Calculated properties

La2YScO6 [P3m1] by DFT (PBE) => cell volume per atom 14.5 Å3/atom
Al₃BN₄ [P3m1], at a pressure of 6 GPa by PET-OMat-S (machine-learned potential) => cell volume per atom 9.3 Å3/atom
Li₂MgPb [Fm3̄m] by DFT (PBEsol) => density of states N(E) averaged over approximately E_F ± 0.2 eV 0.247 states/eV per atom, mean carrier speed at the Fermi energy 8.533 10⁵ m/s
ZnCr2O4 [I41/amd], +2.25% biaxial strain in the (001) plane by hybrid DFT (HSE06) => calculated minimum vertical band gap 4.262 eV, max. atomic spin moment m_s 2.856 Bohr magnetons
ordered Ta₀.₂₅Nb₀.₇₅Se₂ [P2/m], -1.5% uniaxial deformation along [100] by DFT (r2SCAN) => density of states N(E) averaged over approximately E_F ± 0.4 eV 0.615 states/eV per atom, strain energy 1.050 meV atom⁻¹, uniaxial stress (tension positive) -1.080 GPa
Na₂CdPb [F4̄3m] by PBE+D3(BJ) => cell volume per atom 24.5 Å3/atom [measured: volume = 25.22 Å³/atom (diffraction)]
hexagonal Mg₂Ni, under biaxial strain of -1% in the (112̄0) plane by MACE-MPA-0 (machine-learned potential) => strain energy 1.315 meV atom⁻¹, average in-plane stress (σ_xx + σ_yy)/2 (tensile > 0) -1.229 GPa
AgLaNCl [R3m] by LDA (VWN) => calculated energy gap 1.42 eV